DFT results

rhombohedral InAlGa2O6 (R3), uniaxial strain ∥ [1-100]: +1% | PBE0@PBE | computed band gap 4.61 eV
orthorhombic Mg4SSeTe2 (Amm2) | PET-OMAD-S (machine-learned potential) | G_H 12.62 GPa | E_VRH 34.31 GPa | highest Γ-point phonon frequency of the simulation cell 307.4 cm⁻¹ | relative energy E_rel (reference: Pmm2 ordering) 5.002 meV/atom
rhombohedral GaAlNAs (R3m) | DFT-PBEsol | average volume per atom 16.5 Å³ per atom
hexagonal TiCoSi (P-62m) | SevenNet-0 (machine-learned potential) | lowest optical phonon frequency at Γ (imaginary shown as negative) 106.2 cm⁻¹
fluorite-type SrCl2 (Fm-3m) | DFT-PBE | average volume per atom 29.2 Å³ per atom [experiment: volume 28.30 Å³/atom (diffraction)]
trigonal SrNbSbS6 (P312), uniaxial strain ∥ [0001]: -3% | DFT (LDA) | energy relative to the unstrained structure 2.278 meV/atom | σ (uniaxial, tension positive) -0.897 GPa
trigonal Ga2Al3BSb6 (P3m1) | PET-OMAD-S (machine-learned potential) (remark: without LO-TO splitting) | ω_max(Γ) 517 cm⁻¹
face-centered cubic Ir | DFT-PBEsol | stiffness matrix element C44 284.6 GPa [experiment: C44 256 GPa (single crystal, 300 K)]
W4Se5Te3 (P3m1) | HSE06@PBE | computed direct band gap 1.207 eV
PdCuPtSn (F-43m), on the lattice of AgCuPtSn | DFT-PBEsol | mean density of states in a window of roughly ±0.2 eV centred on E_F 0.440 states/eV per atom | average Fermi velocity 8.081 10⁵ m/s
tetragonal Al3AsSb2 (I-4m2) | DFT-PBEsol | stiffness matrix element C13 44.39 GPa | stiffness matrix element C33 86.29 GPa | stiffness matrix element C44 39.67 GPa
monoclinic Nb2W2S7Se (Pm) | PBE+D3(BJ) (remark: doubtful) | mean density of states in a window of roughly ±0.4 eV centred on E_F 0.449 states/eV per atom